compound & symmetry & case & theory & remark & result & experiment \\
\hline
ordered CuGaS0.5Te1.5 & C2, no. 5 & under biaxial strain of +2% in the (001) plane & PBEsol & - & elastic strain energy 5.704 meV per atom; avg. in-plane stress (+ = tension) 1.841 GPa & - \\
BeSe2Zn & R3m, no. 160 & - & r2SCAN & - & lattice constant a 3.830 Å; cell parameter along the c axis 18.84 Å; volumetric mass density 4.834 g/cm3; nearest-neighbor distance averaged over all atoms 2.290 Å; average distance from Se to its 4 nearest neighbors 2.351 Å & - \\
ordered Sn0.5Ge0.5S0.75Te0.25 & Pm, no. 6 & - & LDA & doubtful: it includes the strain energy of another functional's geometry & ΔEf -0.32 eV/atom & - \\
AgBaNaSe4V & I-4, no. 82 & - & HSE06 & - & atomic volume 27.9 A^3/atom & - \\
LiCa2PSe & P4/mmm & -1.5% biaxial strain in the (001) plane & DD-r²SCANH & - & calculated smallest valence-to-conduction band gap at the same k-point 2.613 eV & - \\
orthorhombic zinc germanium dinitride & Pna21, no. 33 & under uniaxial strain of +1% in the [100] direction & r2SCAN & - & atomic volume 11.4 A^3/atom & unstrained ZnGeN2 (Pna21): volume 11.40 Å³/atom (diffraction) \\
Sr6SiGeO2 & Imm2 & - & AM05 & - & atomic volume 25.3 A^3/atom & - \\
Mg2Zn3O5 & Imm2 & - & PET-OMAD-S (machine-learned potential) & - & incompressibility 132 GPa & - \\